Computed values

formula  symmetry  functional  volume [Å³ per atom]  experiment
Sc4SbTe3  Pm-3m, #221  r2SCAN+rVV10  25.1  -
V5Si2P2  Cmce, #64  GGA-PBEsol  12.8  -
ordered Ta0.75Nb0.25N  P-6m2, #187  r²SCAN  10.8  -
Ir2Pt3P10  Pc  r²SCAN  15.5  -
NaSc5Ni4Bi4Te2  P3m1, #156  r²SCAN  22.3  -
WSi2N4  P-6m2, #187  r²SCAN  11.3  -
Pt2Al3Ge  Pnma  r²SCAN  17.1  -
CdP2  Pna21  r2SCAN+rVV10  23.0  volume 23.07 Å³/atom (diffraction)